SnGe₂SSe₂ (space group P3m1) by HSE03 (remark: doubtful: the gap is so narrow that the bands may be crossed or inverted) -> calculated direct band gap 0.042 eV
(112̄0)-oriented Al₂AsBi surface (space group R3m), 4.2 Å film by r²SCAN -> calculated direct band gap 2.001 eV
(101̄0)-oriented α-quartz SiO₂ surface, 11.4 Å film by HSE06 (remark: doubtful: the cell's symmetry or starting geometry may have kept it from a lower structure) -> calculated direct band gap 4.268 eV; vs observed: bulk SiO2 (P42/mnm): optical gap 8.75 eV (single crystal, 290 K, optical absorption threshold)
(100)-oriented SnSiO₄ surface (space group P4̄2₁m), 9.1 Å film by HSE06@PBE -> calculated direct band gap 3.586 eV
GaBP₂ (space group P3m1) by HSE06@PBE -> calculated direct band gap 1.863 eV
wurtzite ZnTe (space group P63mc), (10-10) surface, 7.5 Å film by PBE -> calculated direct band gap 1.751 eV; vs observed: ZnTe (P63mc): band gap 2.3 eV (nanostructure, micro-photoluminescence of single nanowires at room temperature)
α-PbO (space group P4/nmm), 2D form, 4 layers by vdW-DF-C09 -> calculated direct band gap 1.899 eV; vs observed: bulk PbO (P4/nmm): smallest direct gap 2.84 eV (300 K, optical absorption)
In₂SeS (space group P3̄m1), 2D form, 3 layers by PBE+D3(BJ)-ATM -> calculated direct band gap 1.017 eV
(100)-oriented Sr₂HfZrO₆ surface (space group I4/m), 8.7 Å film by PBE -> calculated direct band gap 3.646 eV
(112̄0)-oriented CuInSe₂ surface (space group P3m1), 6.1 Å film by PBEsol -> calculated direct band gap 0.851 eV; vs observed: bulk CuInSe2 (I-42d): band gap 1.0 eV
BaBiO2Br (space group I4mm), (100) surface, 8.1 Å film by HSE06 -> calculated direct band gap 3.037 eV
Hg2AsI (space group R3m), (11-20) surface, 4.4 Å film by r²SCAN -> calculated direct band gap 2.454 eV
HfZrO₄ (space group P2₁/m) by HSE06 -> calculated direct band gap 6.047 eV
Cs2GeCl6, (111) film, about 11 Å thick by LDA -> calculated direct band gap 2.079 eV
cubic Mg₂Ge by HSEsol -> calculated direct band gap 1.701 eV; vs observed: smallest direct gap 1.64 eV
(110)-oriented rocksalt BaO surface (space group Fm3̄m), 9.9 Å film by PBEsol -> calculated direct band gap 1.485 eV; vs observed: bulk BaO (NaCl type, Fm-3m): smallest direct gap 3.98 eV (single crystal, 2 K, direct gap at X point)
(100)-oriented AuPS₄ surface (space group I4̄), 9.8 Å film by PBEsol -> calculated direct band gap 0.835 eV
chalcopyrite ZnSnP₂ by LDA -> calculated direct band gap 0.829 eV; vs observed: band gap 1.6 eV (chalcopyrite)
(112̄0)-oriented In₂CS surface (space group R3m), 9.6 Å film by PBE0 -> calculated direct band gap 1.482 eV
HgZn2Se3 (space group Imm2), (100) surface, 6.1 Å film by PBE+D3(BJ) -> calculated direct band gap 1.450 eV
(110)-oriented PbGeSSe surface (space group Pmn2₁), 7.6 Å film by PBE -> calculated direct band gap 0.993 eV
HfSSe (space group Cm), sheet, 2 layers by r²SCAN+D3(BJ) -> calculated direct band gap 1.321 eV
PtZnO₂ (space group P4/nmm) by HSE06@PBE -> calculated direct band gap 2.146 eV
(112̄0)-oriented Ca₂NH surface (space group P3̄m1), 10.4 Å film by HSE06@PBE -> calculated direct band gap 1.852 eV